Computed values

- SrLaAgSe3 [P21/m]: r2SCAN+rVV10 bulk/shear modulus ratio 1.98, compressional wave velocity 3.23 km s⁻¹, sound velocity v$_T$ (shear mode) 1.78 km s⁻¹, mean sound velocity v$_m$ 1.98 km s⁻¹, Debye temperature θ$_D$ 195 K, minimum lattice thermal conductivity 0.41 W/(m K)
- InRh$_2$Sc$_3$ [P4/mmm]: r2SCAN (remark: metallic, and in good metals electrons carry most of the heat) bulk/shear modulus ratio 2.18, compressional wave velocity 5.01 km s⁻¹, sound velocity v$_T$ (shear mode) 2.67 km s⁻¹, mean sound velocity v$_m$ 2.98 km s⁻¹, Debye temperature θ$_D$ 335 K, minimum lattice thermal conductivity 0.82 W/(m K)
- Heusler AlV$_3$: r2SCAN bulk/shear modulus ratio 1.85, compressional wave velocity 6.97 km s⁻¹, sound velocity v$_T$ (shear mode) 3.91 km s⁻¹, mean sound velocity v$_m$ 4.35 km s⁻¹, Debye temperature θ$_D$ 534 K, minimum lattice thermal conductivity 1.4 W/(m K)
- Cu$_4$Ca$_3$Ge$_4$ [Immm]: r2SCAN (remark: metallic, and in good metals electrons carry most of the heat) bulk/shear modulus ratio 2.01, compressional wave velocity 4.86 km s⁻¹, sound velocity v$_T$ (shear mode) 2.66 km s⁻¹, mean sound velocity v$_m$ 2.97 km s⁻¹, Debye temperature θ$_D$ 331 K, minimum lattice thermal conductivity 0.80 W/(m K)
- SnMn$_2$S$_4$ [Cmmm]: r2SCAN bulk/shear modulus ratio 1.61, compressional wave velocity 5.07 km s⁻¹, sound velocity v$_T$ (shear mode) 2.96 km s⁻¹, mean sound velocity v$_m$ 3.28 km s⁻¹, Debye temperature θ$_D$ 359 K, minimum lattice thermal conductivity 0.83 W/(m K)
- In$_3$Rh$_4$Ta [P4/mmm]: r2SCAN (remark: metallic, and in good metals electrons carry most of the heat) bulk/shear modulus ratio 2.66, compressional wave velocity 4.64 km s⁻¹, sound velocity v$_T$ (shear mode) 2.32 km s⁻¹, mean sound velocity v$_m$ 2.60 km s⁻¹, Debye temperature θ$_D$ 305 K, minimum lattice thermal conductivity 0.80 W/(m K)
- C$_{26}$H$_{39}$Cl$_2$N$_2$O$_4$Sc [C2]: r2SCAN+rVV10 bulk/shear modulus ratio 2.27, compressional wave velocity 3.65 km s⁻¹, sound velocity v$_T$ (shear mode) 1.93 km s⁻¹, mean sound velocity v$_m$ 2.15 km s⁻¹, Debye temperature θ$_D$ 312 K, minimum lattice thermal conductivity 0.99 W/(m K)
- cesium neodymium tetraphosphate [P2$_1$]: r2SCAN bulk/shear modulus ratio 1.77, compressional wave velocity 5.10 km s⁻¹, sound velocity v$_T$ (shear mode) 2.89 km s⁻¹, mean sound velocity v$_m$ 3.22 km s⁻¹, Debye temperature θ$_D$ 380 K, minimum lattice thermal conductivity 0.95 W/(m K)
- Ga$_2$NiLa [Cmmm]: r2SCAN (remark: metallic, and in good metals electrons carry most of the heat) bulk/shear modulus ratio 1.86, compressional wave velocity 4.69 km s⁻¹, sound velocity v$_T$ (shear mode) 2.62 km s⁻¹, mean sound velocity v$_m$ 2.92 km s⁻¹, Debye temperature θ$_D$ 322 K, minimum lattice thermal conductivity 0.76 W/(m K) [measured: Ga2NiLa (Cmcm): Debye temperature 294 K (polycrystal, calorimetric, C/T = γ + βT² fit just above Tc)]
- Sn$_3$Sc$_5$Si [P6$_3$/mcm]: r2SCAN (remark: metallic, and in good metals electrons carry most of the heat) bulk/shear modulus ratio 1.39, compressional wave velocity 5.40 km s⁻¹, sound velocity v$_T$ (shear mode) 3.27 km s⁻¹, mean sound velocity v$_m$ 3.62 km s⁻¹, Debye temperature θ$_D$ 385 K, minimum lattice thermal conductivity 0.85 W/(m K)
- Sr3LaIn2 [Pmc21]: r2SCAN (remark: metallic, and in good metals electrons carry most of the heat) bulk/shear modulus ratio 1.97, compressional wave velocity 3.01 km s⁻¹, sound velocity v$_T$ (shear mode) 1.66 km s⁻¹, mean sound velocity v$_m$ 1.85 km s⁻¹, Debye temperature θ$_D$ 165 K, minimum lattice thermal conductivity 0.32 W/(m K)
- SnRh$_2$Ti$_2$ [P4/mbm]: r2SCAN (remark: metallic, and in good metals electrons carry most of the heat) bulk/shear modulus ratio 2.79, compressional wave velocity 5.44 km s⁻¹, sound velocity v$_T$ (shear mode) 2.68 km s⁻¹, mean sound velocity v$_m$ 3.00 km s⁻¹, Debye temperature θ$_D$ 353 K, minimum lattice thermal conductivity 0.93 W/(m K)
- Ba2InTiSe5 [Cmc21]: r2SCAN+rVV10 bulk/shear modulus ratio 1.75, compressional wave velocity 3.72 km s⁻¹, sound velocity v$_T$ (shear mode) 2.12 km s⁻¹, mean sound velocity v$_m$ 2.36 km s⁻¹, Debye temperature θ$_D$ 231 K, minimum lattice thermal conductivity 0.48 W/(m K)
- AlSrSi [P$\bar{6}$m2]: r2SCAN (remark: metallic, and in good metals electrons carry most of the heat) bulk/shear modulus ratio 1.32, compressional wave velocity 5.95 km s⁻¹, sound velocity v$_T$ (shear mode) 3.66 km s⁻¹, mean sound velocity v$_m$ 4.04 km s⁻¹, Debye temperature θ$_D$ 411 K, minimum lattice thermal conductivity 0.87 W/(m K)
- GaK$_3$S$_3$ [P2$_1$/c]: r2SCAN+rVV10 bulk/shear modulus ratio 2.74, compressional wave velocity 3.74 km s⁻¹, sound velocity v$_T$ (shear mode) 1.85 km s⁻¹, mean sound velocity v$_m$ 2.08 km s⁻¹, Debye temperature θ$_D$ 206 K, minimum lattice thermal conductivity 0.46 W/(m K)
- AuCuCs$_2$I$_6$ [I4/mmm]: r2SCAN+rVV10 bulk/shear modulus ratio 1.96, compressional wave velocity 2.18 km s⁻¹, sound velocity v$_T$ (shear mode) 1.20 km s⁻¹, mean sound velocity v$_m$ 1.34 km s⁻¹, Debye temperature θ$_D$ 118 K, minimum lattice thermal conductivity 0.22 W/(m K)